[PBEsol+D3(BJ)] (110)-oriented chalcopyrite MgSiAs2 surface, 10.5 Å film: computed direct gap Eg,dir = 0.902 eV [lab value: bulk MgSiAs2 (I-42d): band gap 1.83 eV]
[HSE06@PBE] InAs, film, in (110) orientation,, about 9 Å thick, with P for the outermost As: computed direct gap Eg,dir = 1.430 eV
[PBEsol] HfO2, (001) film, about 10 Å thick: computed direct gap Eg,dir = 3.667 eV
[HSE06@PBE] monoclinic NaOH in P21/m, (010) surface, 8.4 Å film: computed direct gap Eg,dir = 4.294 eV
[GLLB-SC] (100)-oriented Si2CN4 surface in #41, 5.5 Å film: computed direct gap Eg,dir = 6.577 eV
[PW91] (0001)-oriented Y2O3 surface in #167, 5.1 Å film: computed direct gap Eg,dir = 2.282 eV [lab value: bulk Y2O3 (cubic, Ia-3): band gap 5.6 eV]
[PBE] (11-20)-oriented ZnGaInO4 surface in #160, 5.0 Å film: computed direct gap Eg,dir = 1.196 eV [lab value: bulk ZnGaInO4 (R-3m): band gap 3.5 eV (single crystal)]
[HSE06] LuLaNa2S4 in #12: computed direct gap Eg,dir = 3.461 eV
[revPBE+D3(BJ)] SnSSe in #11, 2D sheet, 1 layer: computed direct gap Eg,dir = 1.142 eV
[PBE0@PBE] (110)-oriented HfSiO4 surface in #216, 8.7 Å film: computed direct gap Eg,dir = 3.300 eV
[HSE06@PBE] (11-20)-oriented hexagonal Li3P surface, 4.2 Å film: computed direct gap Eg,dir = 1.428 eV
[PBE] (110)-oriented cubic CdS surface in #216, 14.6 Å film: computed direct gap Eg,dir = 1.414 eV [lab value: bulk CdS (sphalerite, F-43m): band gap 2.42 eV (298 K)]
[PBE+D4] (11-20)-oriented AlGa3As3Sb surface in #156, 4.1 Å film: computed direct gap Eg,dir = 1.729 eV
[PBE] rock-salt ZnO in Fm-3m, (001) surface, 13.0 Å film: computed direct gap Eg,dir = 1.925 eV [lab value: bulk ZnO (P63mc): band gap 3.2 eV (bulk)]
[LDA] alpha-PtO2 in #186, 2D sheet, 3 layers: computed direct gap Eg,dir = 1.840 eV
[HSE06@PBE] 6H-PbI2 in #156, 2D sheet, 2 layers: computed direct gap Eg,dir = 3.105 eV [lab value: PbI2 (R-3m): band gap 2.8 eV (film, 2 layers, scanning tunnelling spectroscopy)]
[HSE06@PBE] (110)-oriented SnSiGe2 surface in #122, 6.3 Å film, hydrogen-capped: computed direct gap Eg,dir = 2.018 eV
[HSE06@PBE] (110)-oriented LiAsSe2 surface in #12, 10.8 Å film (remark: doubtful: the cells may differ in a second way, such as a distortion that only some of them made, so their differences needn't come from the stated change): computed direct gap Eg,dir = 0.662 eV [lab value: bulk LiAsSe2 (Cc): band gap 1.06 eV (powder)]
[HSE06@PBE] Pb2P2S7 in C2, (001) surface, 7.3 Å film: computed direct gap Eg,dir = 3.168 eV
[PBE0@PBE] (11-20)-oriented α-GeTe surface, 6.3 Å film: computed direct gap Eg,dir = 1.674 eV
[PBE] CdTeMoO6 in #113, 2D sheet, 1 layer: computed direct gap Eg,dir = 3.332 eV [lab value: bulk CdTeMoO6 (tetragonal, P-421m): band gap 3.59 eV]
[r²SCAN+D3(BJ)] GeSSe in P3m1, sheet, 1 layer: computed direct gap Eg,dir = 1.012 eV
[r²SCAN] (110)-oriented pyrite IrO2 surface, 3.4 Å film (remark: doubtful: the gap is so narrow that the bands may be crossed or inverted): computed direct gap Eg,dir = 0.135 eV
[PBE] InGaSe3 in R3c, (11-20) surface, 3.4 Å film: computed direct gap Eg,dir = 0.758 eV
[HSE06@PBE] beta-Ge3N4 in P63/m: computed direct gap Eg,dir = 3.611 eV
[PBE] CuAgCs2O2 in #12: computed direct gap Eg,dir = 1.301 eV
[HSE06@PBE] (010)-oriented wolframite TaInO4 surface, 11.6 Å film: computed direct gap Eg,dir = 4.874 eV
[rSCAN] (110)-oriented zinc-blende AlSb surface, 19.8 Å film: computed direct gap Eg,dir = 1.536 eV [lab value: bulk AlSb (F-43m): smallest direct gap 2.3 eV]
[HSE06] (11-20)-oriented In4CdAs4S surface in #160, 6.5 Å film: computed direct gap Eg,dir = 1.408 eV
[HSE06@PBE] (11-20)-oriented BeMgO2 surface in #156, 13.5 Å film: computed direct gap Eg,dir = 5.039 eV
[PBEsol] tetragonal TlInSe2 in I4/mcm, (101) surface, 10.4 Å film: computed direct gap Eg,dir = 1.282 eV [lab value: TlInSe2 (TlSe type, I4/mcm): smallest direct gap 1.36 eV (single crystal, forbidden direct transition, extrapolated to zero pressure, optical absorption)]
[LDA] Sn5MgO6 in #6, 2D sheet, 1 layer: computed direct gap Eg,dir = 2.795 eV